First-principles data

When CsCl-type ZrCo is calculated with DFT (r2SCAN), the largest atomic moment is 1.50 μB, the magnetisation is 0.35 T and the size of the spin polarisation at Fermi level is 56 %. When LaRu$_{3}$Zn$_{2}$ (P6/mmm) (NM calculation) is calculated with DFT (r2SCAN), the density is 9.23 g/cm³, the cohesive energy is 4.39 eV/atom and the states at Fermi level is 1.154 per eV per atom. Measurements on CrF2 (P21/c) find a volume of 12.96 Å³/atom (diffraction). We ran r²SCAN+U on CrF$_{2}$ (I4/mcm) and found that its volume is 14 Å³ per atom. When RbTl$_{3}$S$_{4}$ (P4/mcc) is calculated with r²SCAN+rVV10, the volume is 27 Å³ per atom. When YPdSb$_{2}$ (P4/nmm) (NM calculation) is calculated with DFT (r2SCAN), the bulk modulus is 74 GPa. When CrZrF6 (I4/mmm) is calculated with DFT (r2SCAN), the volume is 17 Å³ per atom. We ran r²SCAN+U on NaMn$_{2}$F$_{6}$ (C2) and found that its density is 3.67 g/cm³ and its energy above competing phases is 47 meV/atom. Experimentally, UOTe (P4/nmm) has an ordered moment of 2 μB (PbFCl type, for U). When UOTe (P4/nmm) is calculated with DFT-PBE, the largest atomic moment is 1.71 μB, the magnetisation is 0.35 T, the size of the spin polarisation at Fermi level is 100 % and the lead of parallel spins over the best other order is 17 meV per magnetic atom.